Simulation summary

HSE06 run on Cd5ZnSTe5 (Pmm2, no. 25) finished: length of lattice vector a = 4.511 Å, cell length b = 4.511 Å, unit-cell parameter c = 19.12 Å, volumetric mass density = 5.536 g cm⁻³, mean nearest-neighbour distance = 2.735 Å
PBEsol run on lead cadmium zinc selenide Pb2CdZnSe4 (Pm, no. 6) finished: hole eff. mass (directional harmonic avg.) = 0.544 m_e
PBEsol run on rhombohedral perovskite potassium metaniobate finished: cell volume per atom = 12.8 Å^3/atom [observed: KNbO3 (P4mm): volume 12.98 Å³/atom (diffraction)]
r2SCAN run on intermetallic V2Mn (I4/mmm, no. 139) finished: cell volume per atom = 12.1 Å^3/atom
PBEsol run on intermetallic Cu4Ag (I4/m, no. 87) finished: enthalpy of formation = 0.07 eV/atom
r2SCAN run on CaZrN2O8 (P-3, no. 147) finished: incompressibility = 65 GPa
GFN1-xTB (tight binding) run on GaB3N4 (Imm2, no. 44), at a pressure of 2 GPa finished: cell volume per atom = 10.5 Å^3/atom
PBEsol run on Cs2GeClBr5 (I4mm, no. 107) (remark: doubtful) finished: hole eff. mass (directional harmonic avg.) = 1.109 m_e
PBEsol run on Pt6Mn5Fe (C2/m) (remark: doubtful) finished: cell volume per atom = 13.9 Å^3/atom
MS-B86bl run on intermetallic Ba6MgAu (I4/mmm, no. 139) finished: electronic density of states near the Fermi level (within about 0.2 eV) = 1.169 states/eV per atom
HSE03 run on strontium molybdenum sulfide SrMoS3 (Pm-3m, no. 221), at a pressure of 3 GPa finished: electronic density of states near the Fermi level (within about 0.2 eV) = 0.440 states/eV per atom
LDA run on MoP (P-6m2) finished: cell volume per atom = 13.9 Å^3/atom [observed: volume 14.35 Å³/atom (diffraction)]
LC-ωPBE run on C2H6O2 (P212121) finished: calculated bandgap = 13.27 eV
r2SCAN run on Nb3TiSi2Sn2 (P-6m2) finished: cell volume per atom = 19.1 Å^3/atom
r2SCAN+D3(BJ) run on C14H18Ag2Cl4N2 (C2/m, no. 12) finished: cell volume per atom = 11.1 Å^3/atom
N12 run on intermetallic VFe5 (Cmmm, no. 65) (remark: doubtful) finished: electronic density of states near the Fermi level (within about 0.2 eV) = 0.772 states/eV per atom, spin polarisation of the electronic states near the Fermi level = 11.62 %, largest atomic spin magnetic moment = 2.145 μB
HSE06 run on zinc copper oxide Zn7CuO8 (P4/mmm, no. 123), +2% biaxial strain in (110), no Poisson relaxation finished: largest atomic spin magnetic moment = 0.788 μB
HSE06+D3(BJ) run on tantalum niobium molybdenum sulfide TaNb2MoS8 (Pmm2, no. 25), at a pressure of 1 GPa finished: calculated bandgap = 0.00 eV
MACE-MPA-0 (machine-learned potential) run on scandium indium gallium selenide ScInGa2Se6 (Imm2, no. 44) (remark: without LO-TO splitting) finished: highest Γ-point phonon frequency = 268 cm^-1
LDA run on thallium lithium manganese hydride Tl2LiMnH6 (P-3m1, no. 164) (remark: without LO-TO splitting) finished: highest Γ-point phonon frequency = 1651 cm^-1
HSE06 run on Rb2K2Zn2SiGe (Cm, no. 8), Cm-ordered, unlike-pair fraction 67% finished: calculated bandgap = 0.82 eV
LDA run on strontium tin fluoride SrSnF6 (R-3m, no. 166) (remark: doubtful: the cell is unstable against strain in DFT) finished: incompressibility = 94 GPa
r2SCAN+D3(BJ) run on Hf3PtS2Se6 (P2/m, no. 10), +0.5% axial strain in the [010] direction finished: calculated bandgap = 0.47 eV
PBEsol run on σ-dinickel diphosphate (remark: not the ground state) finished: net magnetization = 0.36 μB/atom